CNb2 in P-3m1 by PET-OMAD-S (machine-learned potential) => bulk modulus K 187 GPa
BaO6SrZr2 in Pmm2 by SevenNet-l3i5 (machine-learned potential) => bulk modulus K 141 GPa
N4Sn3 in I-43d by SevenNet-0+D3(BJ) (machine-learned potential) => bulk modulus K 78 GPa; vs measured: N4Sn3 (γ, spinel, Fd-3m): bulk modulus 149 GPa (equation of state)
rock-salt GeSe in Fm-3m by GGA-PBE => bulk modulus K 58 GPa; vs measured: GeSe (Pnma): bulk modulus 37.9 GPa
Ce3O8Sn in C2/m by MACE-MPA-0+D3(BJ) (machine-learned potential) => bulk modulus K 186 GPa
NbTiN2 in P4/mmm by r²SCAN => bulk modulus K 311 GPa
FeNiPdPt in Pmm2 by EAM (force field) => bulk modulus K 181 GPa
Fe in Fm-3m by GGA-PBEsol (remark: doubtful) => bulk modulus K 298 GPa; vs measured: Fe (Im-3m): bulk modulus 170 GPa (293 K)
ordered Sc0.5Ga0.5N in P4/mmm by SevenNet-l3i5 (machine-learned potential) => bulk modulus K 208 GPa
TaNbCN in P4/mmm by PET-OMat-S (machine-learned potential) => bulk modulus K 305 GPa
GeO7Sc2Si in Cm by MACE-MPA-0+D3(BJ) (machine-learned potential) => bulk modulus K 148 GPa
ordered AlP0.25As0.75 in Amm2 by LDA => bulk modulus K 78 GPa
CdMgSe4Zn2 in Pm by PET-MAD-S 1.6+D3(BJ) (machine-learned potential) => bulk modulus K 56 GPa
AlInN3Sc in P3m1 by GGA-PBEsol => bulk modulus K 213 GPa
AgTaW2 in Cmm2 by EAM (force field) => bulk modulus K 194 GPa
CsCl-type HgLa in Pm-3m by GGA-PBE => bulk modulus K 50 GPa
ordered HgS0.5Se0.5 in P63mc by GGA-PBEsol => bulk modulus K 55 GPa
Li2In2SSe3 in C2 by MACE-MPA-0 (machine-learned potential) => bulk modulus K 31 GPa
ScSn3Ge4 in Pm-3m by MACE-MPA-0 (machine-learned potential) => bulk modulus K 59 GPa
Al3AsSb2 in P3m1 by GGA-PBE => bulk modulus K 54 GPa
ordered Hf0.8Zr0.2O2 in C2/m by SevenNet-l3i5 (machine-learned potential) => bulk modulus K 248 GPa
Ga3LaRh in I4mm by PET-OMat-S (machine-learned potential) => bulk modulus K 78 GPa
CdO4SnZn in Pmma by MACE-MPA-0 (machine-learned potential) => bulk modulus K 128 GPa
α′-Ag3In by rVV10 => bulk modulus K 78 GPa
HfSe2 in P21/c by r²SCAN => bulk modulus K 64 GPa
AlGaIn4N6 in P3m1 by GFN1-xTB (tight binding) => bulk modulus K 83 GPa
CdPbSeTe in R3m by PET-MAD-S 1.6 (machine-learned potential) => bulk modulus K 48 GPa
Ge3N8Si2Zr in Pm by MACE-MPA-0 (machine-learned potential) => bulk modulus K 154 GPa
ordered In0.75Ga0.25P in P-43m by GGA-PBE => bulk modulus K 63 GPa
C15 LaPt2 in Fd-3m by GGA-PBEsol => bulk modulus K 166 GPa
fcc Ag by GGA-PBEsol => bulk modulus K 116 GPa; vs measured: bulk modulus 101 GPa (fcc, 298 K)
AlGa4In3P8 in R3m by MACE-MPA-0 (machine-learned potential) => bulk modulus K 76 GPa